* SnCaSr in Pnma: DFT-PBEsol calculated VBM–CBM gap 0.2 eV
* gamma-P3N5 in Imm2, (100) surface, 3.9 Å film: DFT-HSE06 calculated VBM–CBM gap 0.5 eV [experiment: P3N5 (amorphous): optical gap = 5.1 eV (film, approximate value)]
* CdS, thin (11-20)-oriented layer, thickness ≈ 8 Å, Se substituted for the outermost S: HSE03 calculated VBM–CBM gap 2.6 eV
* In2Al3As5 in Imm2, (100) surface, 8.3 Å film: DFT (LDA) calculated VBM–CBM gap 1.1 eV
* wurtzite AlP in P6_3mc: DFT-r2SCAN calculated VBM–CBM gap 2.3 eV [experiment: AlP (F-43m): band gap = 2.45 eV (300 K)]
* ordered GeS0.5Se0.5 in Pmc2_1: DFT-HSE06 (remark: doubtful: the k-mesh, or the interpolation on it, may be too coarse) calculated VBM–CBM gap 1.7 eV [experiment: GeS0.5Se0.5 (alloy, Pnma): band gap = 1.38 eV (polarised absorption and photoreflectance)]
* ordered Ga0.8Al0.2As in I-4: PBE+D3(BJ) calculated VBM–CBM gap 0.7 eV [experiment: Ga0.8Al0.2As (alloy, F-43m): band gap = 1.76 eV (film, low temperature, -400 mV bias, photocurrent onset)]
* marcasite-type RuSb2 in Pnnm, (010) surface, 16.7 Å film: HSEsol (remark: doubtful: the step to a band edge, which was taken from another method's bands, may not hold here) calculated VBM–CBM gap 0.3 eV [experiment: bulk RuSb2 (Pnnm): band gap = 0.3 eV (powder, 300 K, thermal activation of conductivity)]
* ZnHg2Te3, thin (010)-oriented layer, roughly 13 Å in thickness, a {110} face of the cubic parent, outermost tellurium substituted with sulfur: DFT-PBEsol calculated VBM–CBM gap 0.3 eV
* ferroelectric TaLiO3 in R3c: DFT-PBEsol calculated VBM–CBM gap 3.8 eV [experiment: band gap = 4.6 eV]
* Bi3SbTe6 in Pm, freestanding sheet, 2 layers thick: PBE+D3(BJ) calculated VBM–CBM gap 0.5 eV
* TaW6 in Fmmm, (010) surface, 4.5 Å film: DFT-PBEsol calculated VBM–CBM gap 0.0 eV